DFT results

rev-vdW-DF2 run on NbZrSnS6 [P3m1] finished: energy of formation = -0.89 eV/atom
DFT-r2SCAN run on Ga3V3N8 [Pm] finished: calculated band gap = 0.84 eV
PW91 run on Cd3PbSe4 [Pm-3m] finished: density of states within about 0.2 eV of the Fermi level = 0.156 states/eV per atom
DFT (LDA) run on Zn3S2Se [Cc], -1.6% uniaxial strain along [100] finished: lattice constant a = 6.475 Å, lattice constant b = 11.48 Å, lattice constant c = 6.563 Å, density = 4.872 g/cm³, mean distance to the nearest neighbour = 2.300 Å, shortest distance from Zn to its first shell of neighbours = 2.276 Å
MACE-MPA-0 (machine-learned potential) run on Nb2TiVO8 [Cm], -0.8% biaxial strain in the (001) plane finished: energy relative to the unstrained cell = 1.350 meV/atom, mean in-plane stress, positive in tension = -2.024 GPa
DFT-PBEsol run on MnP-type PtSi finished: volume = 14.9 Å³/atom; vs experimental value: volume 14.95 Å³/atom (diffraction)
DFT-PBE run on rhombohedral graphite (C) [R-3m], started as R-3m (form 2) finished: calculated band gap = 0.00 eV; vs experimental value: C (diamond, Fd-3m): band gap 5.4 eV (0 K)
DFT-PBE run on ordered GaSb0.5As0.5 [P3m1], P3m1 order with 12% unlike pairs (remark: doubtful: it includes the strain energy of another functional's geometry) finished: energy of formation = -0.21 eV/atom
DFT-PBE run on ordered GeTe0.75S0.25, 2D form, +0.8% biaxial strain in its plane finished: energy relative to the unstrained cell = 0.640 meV/atom, mean in-plane stress, positive in tension = 0.370 N/m
PBEsol+D3(BJ) run on ordered Si0.5Ge2.5N4 [Pm], +2.25% shear strain between [010] and [001] finished: mean electron mass = 0.27 m_e
DFT-r2SCAN run on ZrVSe2Te2, 2D form finished: density of states within about 0.2 eV of the Fermi level = 0.370 states/eV per atom, spin polarisation near the Fermi level = 60.17 %
PET-OMAD-S (machine-learned potential) run on rock-salt PbTe [Fm-3m], +1% uniaxial strain along [001] finished: volume = 33.7 Å³/atom; vs experimental value: unstrained PbTe (Fm-3m): volume 33.36 Å³/atom (120 K, diffraction)